Calculated properties

When MgCd2SSe2 (#8) is calculated with DFT (PBEsol) (remark: doubtful), the static dielectric constant is 9.2.

When C16H22Br6F2As2Sn (#2) is calculated with r2SCAN+D3(BJ), the static dielectric constant is 4.3.

We ran DFT (PBEsol) on HgZn3Te4 (#121) (remark: doubtful) and found that its static dielectric constant is 14.6.

We ran DFT (PBEsol) on trilithium nitride (#191) (under biaxial strain of +2% in the (0001) plane) (remark: doubtful) and found that its static dielectric constant is 11.8. As measured, unstrained Li3N (P6/mmm) has a static permittivity of 6 (along c, infrared reflectivity).